First-principles data

formula  space group  case  method  remark  result  experimental value
Pt3Ni2Al  Cmmm, no. 65  -  SevenNet-0 (machine-learned potential)  -  lowest zone-center optical phonon frequency (negative if imaginary) 57.14 cm-1  -
Ba2ZnAsBi  P21/m, no. 11  (010) in-plane biaxial strain of -3%  HSE06  -  V/N 35 Å³/atom  -
Ti4HfSiN2  P-6m2, no. 187  -  SevenNet-0 (machine-learned potential)  -  elastic stiffness constant C44 39.26 GPa; VRH Poisson's ratio 0.355; longitudinal sound speed in the polycrystalline material 5.638 km/s; speed of sound (shear waves, polycrystal) 2.673 km/s; Debye characteristic temperature from elastic data 370.5 K  -
NaBaTiBiO6  F-43m, no. 216  -  HSE06  doubtful: two programs disagree under PBEsol  calculated lowest direct bandgap 2.367 eV  -
CoPd4Ni2Cu  P4mm, no. 99  -  MACE-MPA-0 (machine-learned potential)  -  V/N 13 Å³/atom  -
PtGe4  P3121, no. 152  -  SevenNet-0 (machine-learned potential)  -  elastic stiffness constant C44 19.68 GPa; VRH Poisson's ratio 0.418; longitudinal sound speed in the polycrystalline material 3.462 km/s; speed of sound (shear waves, polycrystal) 1.301 km/s; Debye characteristic temperature from elastic data 165.9 K  -
schneiderhöhnite (Fe4As5O13)  -  -  HISS  not the ground state  largest atomic spin magnetic moment 4.237 Bohr magnetons  -
C14H4S12  P21, no. 4  -  rev-vdW-DF2  doubtful: it includes the strain energy of another functional's geometry  formation energy per atom 0.3 eV/atom  -
NaSnSb  P63mc, no. 186  -  r2SCAN  doubtful: the gap is so narrow that the bands may be crossed or inverted  calculated lowest direct bandgap 0.567 eV  -
Li2AgF3  P-3m1, no. 164  pressurized to 6 GPa  HSE06  -  V/N 9 Å³/atom  -
SnSe (tin selenide)  Pm-3m, no. 221  -  PET-MAD-S 1.6 (machine-learned potential)  -  V/N 25 Å³/atom  SnSe (Fm-3m): volume 27.27 Å³/atom (diffraction)
AgScSe2  P42/m, no. 84  -  r2SCAN0  -  calculated Eg 4.1 eV  -